Simulation summary

Task: estimate the HSE06 result for orthorhombic Ti-V-W compound TiV5W6(001) surface (#71) (19.5-Å-thick slab).
Answer: theoretical band gap 0.00 eV

Task: estimate the HSE12s result for a (100) surface slab of cerium copper silicide CeCu2Si2 (thickness t ≈ 8 Å).
Answer: theoretical band gap 0.00 eV

Q: What does HSE06 give for orthorhombic TeO2(010) surface (#43) (10.6-Å-thick slab)?
A: The theoretical band gap is 4.56 eV.
Experimentally, bulk TeO2 (α, P41212) has an optical gap of 3.75 eV.

Task: estimate the N12 result for orthorhombic Bi3NaO4Br2(110) surface (#38) (7.8-Å-thick slab).
Answer: theoretical band gap 2.45 eV

Q: What does HSE12s give for orthorhombic SnCdSCl2 (#63)?
A: The theoretical band gap is 3.30 eV.
As measured, SnCdSCl2 (orthorhombic) has a band gap of 2.87 eV.

Q: What does HSE06 give for the (10-11) surface of Ca4Pt2Pd (R-3m) (8.3 Å film)?
A: The theoretical band gap is 0.00 eV.

Task: estimate the HSEsol result for a (101) film of Rh5Al (about 11 Å thick ({331} on the underlying cubic axes), with Cu for the outermost Rh).
Answer: theoretical band gap 0.00 eV

Q: What does HISS give for the (010) surface of Y3RhNi (P21/m) (7.9 Å film)?
A: The theoretical band gap is 0.00 eV.

Q: What does DD-r2SCANH give for monoclinic cesium potassium indium fluoride CsK2InF4 (#8)?
A: The theoretical band gap is 5.78 eV.

Task: estimate the r2SCAN result for tetragonal platinum nickel palladium germanide Pt4Ni3PdGe4 (#121).
Answer: theoretical band gap 0.00 eV

Q: What does PBEsol+DMFT give for trigonal Ta-Ti-Pt-Al compound Ta3TiPt2Al6 (#156)?
A: The theoretical band gap is 0.00 eV.

Task: estimate the PBEsol+DMFT result for monoclinic Fe-Pt-Ga compound FePt3Ga(100) surface (#15) (4.4-Å-thick slab).
Answer: theoretical band gap 0.00 eV

Task: estimate the TASK result for orthorhombic Ti-W compound TiW(010) surface (#67) (6.8-Å-thick slab).
Answer: theoretical band gap 0.00 eV

Task: estimate the PBEsol result for monoclinic magnesium gallium germanide Mg2GaGe(010) surface (#11) (7.9-Å-thick slab).
Answer: theoretical band gap 0.00 eV

Q: What does HSE06 give for tetragonal Sr-Sc-Sn compound SrScSn (#129)?
A: The theoretical band gap is 0.00 eV.

Task: estimate the BEEF-vdW result for tetragonal silver indium gallium telluride Ag2InGaTe4(100) surface (#121) (15.7-Å-thick slab).
Answer: theoretical band gap 0.54 eV
In experiments on AgGa0.5In0.5Te2 (alloy, I-42d), the band gap is 1.12 eV (film, 295 K, optical absorption edge).